First-principles data

## rhenium silicide Re2Si (P63/mmc), cell parameters taken from Fe2Si
PBEsol results
density of states within about 0.2 eV of the Fermi level: 0.844 states/eV per atom

## lithium ruthenium phosphide LiRuP (P-62m)
PBEsol results
elastic constant C33: 145.0 GPa
elastic constant C44: 87.86 GPa
Poisson's ratio (Hill average): 0.288
longitudinal speed of sound in a polycrystal: 6.446 km/s
transverse speed of sound in a polycrystal: 3.519 km/s
elastic Debye temperature: 505.4 K

## ordered Cd0.5Zn0.5Te (P3m1)
GW (G0W0 from PBE) results
computed smallest direct gap: 1.325 eV

## CoSnO3 (cobalt metastannate) (R-3)
r2SCAN results
largest spin moment on one atom: 2.689 μB

## Ba3SrNb2O9 (P-3m1), -2% uniaxial strain along [0001]
PBEsol results
energy relative to the unstrained cell: 1.496 meV/atom
uniaxial stress, positive in tension: -1.405 GPa

## AlSb (aluminium antimonide)
PBE results
shear modulus (Hill average): 28.76 GPa
Young's modulus (Hill average): 72.26 GPa
elastic constant C11: 76.50 GPa
elastic constant C12: 35.95 GPa
elastic constant C44: 36.35 GPa
measured: shear modulus 33 GPa (polycrystal, 298 K), Young's modulus 83 GPa (polycrystal, 298 K), C11 89.39 GPa (sphalerite, 300 K, ultrasonic wave propagation), C12 43.4 GPa (single crystal, 300 K), C44 41.55 GPa (sphalerite, 300 K, ultrasonic wave propagation)

## CrWSb2 (P-3m1)
PW91 results
computed band gap: 0.00 eV

## BAs (boron monoarsenide) (P63/mmc)
rev-vdW-DF2 results
remark: doubtful
lattice constant c: 7.398 Å

## Li3 O6 Sb1 V2 (C2/m)
PBE+U results
net magnetic moment: 0.00 μB per atom

## GaN (P63/mmc)
PBEsol results
shear modulus (Hill average): 55.38 GPa
Young's modulus (Hill average): 153.3 GPa
energy relative to the wurtzite structure: 567.8 meV/atom
Poisson's ratio (Hill average): 0.384
measured: GaN (P63mc): shear modulus 123 GPa (isotropic average of measured elastic constants), Young's modulus 308 GPa (single crystal), Poisson's ratio 0.18 (single crystal, 298 K)

## cesium rubidium tin chloride CsRbSn2Cl6 (P4/mmm)
PW91 results
remark: doubtful: it includes the strain energy of another functional's geometry
formation energy: -1.48 eV per atom

## NbCo (P-6m2)
PBEsol results
density of states within about 0.2 eV of the Fermi level: 1.278 states/eV per atom
mean Fermi velocity: 3.190 10⁵ m/s
spin polarisation near the Fermi level: -11.87 %
largest spin moment on one atom: 0.682 μB

## zinc-blende cadmium(II) sulfide (F-43m)
PBE results
computed band gap: 1.10 eV
measured: band gap 2.5 eV (cubic, direct)

## intermetallic Ca3In (Fm-3m), biaxial ε∥ = +1%, (001) plane
WC results
computed band gap: 0.00 eV

## HfPdTi (Pnma), at 10 GPa
LDA results
volume: 16.3 Å³ per atom

## ordered Hg0.5Zn0.5O (Cmmm), +1.2% [100] uniaxial strain
PBE results
lattice constant a: 8.148 Å
lattice constant b: 9.261 Å
lattice constant c: 3.377 Å
density: 7.766 g/cm³
mean distance to the nearest neighbour: 2.064 Å
shortest distance from Zn to its first shell of neighbours: 1.987 Å

## MnPtNi6 (P4/mmm)
MACE-MPA-0 (machine-learned potential) results
remark: without LO-TO splitting
highest zone-center phonon frequency: 240 cm⁻¹

## rhombohedral bismuth triselenide (R-3m)
PBE+D3(BJ) results
volume: 28.1 Å³ per atom
measured: volume 28.38 Å³/atom (diffraction)

## Sr4Ti3O10 (I4/mmm)
PBEsol results
hole mass (harmonic mean over directions): 1.425 m_e

## indium scandium aluminum nitride InScAl2N4 (P3m1)
r2SCAN results
hole mass (harmonic mean over directions): 0.854 m_e

## Sc3BiO6 (R3), +1.5% uniaxial strain along [0001], other dimensions held
PBEsol results
energy relative to the unstrained cell: 1.439 meV/atom
uniaxial stress, positive in tension: 2.924 GPa

## Ru2B3 (P63/mmc), +0.5% biaxial strain in the (0001) plane
PBEsol results
strain normal to the (0001) plane: -0.205 %

## WTe2, sheet, -0.5% biaxial strain in its plane
PBEsol results
electron affinity: 3.47 eV

## cubic perovskite caesium cadmium fluoride (Pm-3m)
BLYP results
formation energy: -2.64 eV per atom